DFT results

According to DFT-PBEsol, GaLaMn (No. 129) (remark: not the ground state) has a D_calc of 6.915 g/cm3, an average nearest-neighbor distance of 2.710 Å, a cell parameter a of 4.195 Å, a unit cell dimension c of 7.191 Å and a mean bond length between the Ga site and its 4 nearest neighbours of 2.508 Å.
At the DFT (r2SCAN) level, NiSiZn (No. 47) shows a V/N of 13.8 Å^3/atom.
According to r2SCAN+D3(BJ), Br₂ClSi (No. 12) (at 1 GPa) has a V/N of 29.4 Å^3/atom.
According to N12, AuBa₂ClO₂ (No. 166) has an electron effective mass of 0.75 m_e.
According to HLE16, HfO₅Sc₂ (No. 15) (remark: doubtful) has a hole effective mass (harmonic mean over directions) of 2.734 m_e.
At the OFR2 level, Mg6AuGa (I4/mmm) shows a DOS near E_F (about ±0.2 eV) of 0.339 states/eV per atom.
Experiment gives unstrained Ga2Se3 (Cc) a volume of 24.56 Å³/atom (diffraction). According to hybrid DFT (HSE06), Ga2Se3 (I41md) (+2.4% biaxial strain in the (001) plane) has a V/N of 29.5 Å^3/atom.
At the BEEF-vdW level, CrMoNi₈ (No. 83) shows a DOS near E_F (about ±0.2 eV) of 1.244 states/eV per atom.
Measurements on MgO (Fm-3m) find a thermal conductivity of 38 W/(m K) (ceramic, 298 K) and a thermal conductivity of 40 W/(m K) (298 K). At the DFT (r2SCAN) level, MgO (P3m1) shows a lowest optical phonon frequency at Γ (imaginary shown as negative) of 87.96 cm-1, a mean κ_lat (T = 300 K) of 74.57 W/mK, a κ_ph(300 K) perpendicular to the c axis of 83.75 W/mK and a mean phonon thermal conductivity κ_ph at 300 K, excluding phonon-isotope scattering of 82.64 W/mK.
At the DD-r2SCANH level, ordered CsLiSe₀.₅Te₀.₅ (No. 99) shows a calculated lowest direct bandgap of 3.804 eV.
According to DFT (r2SCAN), AgNb₃O₈ (No. 15) has an average high-frequency dielectric constant of 5.797 and a n_∞ (orientational average) of 2.408.
According to Stillinger-Weber (force field), ordered Cd₀.₂₅Zn₀.₇₅Se₀.₅Te₀.₅ (No. 6) (remark: without LO-TO splitting) has an ω_max(Γ) of 305 cm-1.
According to DFT-PBEsol, ordered RhZn₂Ge₀.₅Si₀.₅ (No. 187) has a V/N of 14.6 Å^3/atom.
At the DFT (r2SCAN) level, AgCl₆Cs₂Sb double perovskite shows a calculated lowest direct bandgap of 2.663 eV.
According to DFT (LDA), HfMoNiZr (No. 99) has a DOS near E_F (about ±0.2 eV) of 0.892 states/eV per atom and a mean Fermi speed of 3.353 10⁵ m/s.
At the DFT (LDA) level, Bi₃F₄S₄Sb (No. 6) shows a V/N of 17.8 Å^3/atom.